[SCAN0] wolframite-type NiMoO4 (P2/c) (remark: not the ground state): theoretical largest eigenvalue gap in the neighborhood of the Fermi level = 4.165 eV, theoretical HOMO-LUMO gap = 4.165 eV, max. atomic spin moment m_s = 1.765 μB; vs lab value: band gap = 1.7 eV (polycrystal, 295 K, optical reflectance edge); NiMoO4 (C2/m): ordered moment = 1.62 μB (for Ni, 1.5 K, neutron powder diffraction)
[HSE06] SnPtO4 (I41md): theoretical largest eigenvalue gap in the neighborhood of the Fermi level = 2.610 eV, theoretical HOMO-LUMO gap = 2.610 eV